Calculated properties

When tetragonal Ag4TiS4 in No. 121 is calculated with B3LYP+SOC, the V/N is 24.1 Å3/atom.

When orthorhombic SrCaNi2C2 in No. 69 is calculated with HSE06, the V/N is 16.8 Å3/atom.

When tetragonal ordered Sn0.25Ge0.75 in No. 115 is calculated with PET-MAD-S 1.6 (machine-learned potential), the V/N is 26.0 Å3/atom.

We ran r²SCAN on hexagonal LaAu5 in No. 191 and found that its V/N is 21.1 Å3/atom.

When orthorhombic Al3BP3As in No. 25 (+0.5% biaxial strain in the (001) plane) is calculated with GFN1-xTB (tight binding), the V/N is 19.0 Å3/atom.

We ran PBEsol on orthorhombic CdHg2SSe2 in No. 36 and found that its V/N is 27.4 Å3/atom.

When orthorhombic Li3Sc3Ag3Al2Ga in No. 44 is calculated with r2SCAN-L, the V/N is 16.7 Å3/atom.

Experiment gives AuSn (P63/mmc) a volume of 22.35 Å³/atom (diffraction). We ran AM05 on NiAs-type AuSn and found that its V/N is 22.4 Å3/atom.

We ran r2SCAN+D3(BJ) on orthorhombic InAlPAs in No. 25 (-1.5% uniaxial strain along [001]) and found that its V/N is 23.8 Å3/atom.

When monoclinic Mo2Ta2C3 in No. 12 is calculated with r²SCAN, the V/N is 11.9 Å3/atom.

When monoclinic Au2Ag8InSn in No. 8 is calculated with N12, the V/N is 18.0 Å3/atom.

We ran r²SCAN on tetragonal MoFe3Si2 in No. 123 and found that its V/N is 11.0 Å3/atom.

We ran Hartree-Fock on rhombohedral B7P2Bi3Sb2 in No. 160 (at 7.5 GPa) and found that its V/N is 16.6 Å3/atom.

In the lab, TiS2 (C2/m) at ambient pressure shows a volume of 39.12 Å³/atom (diffraction). When tetragonal TiS2 in No. 136 (at 2 GPa) is calculated with PBEsol, the V/N is 18.5 Å3/atom.

When rhombohedral Ba2SrMn2O8 in No. 166 (+1.5% biaxial strain in the (0001) plane) is calculated with PBEsol, the V/N is 15.0 Å3/atom.

When C5N4 in R3c (at 1.5 GPa) is calculated with MACE-MPA-0+D3(BJ) (machine-learned potential), the V/N is 13.3 Å3/atom.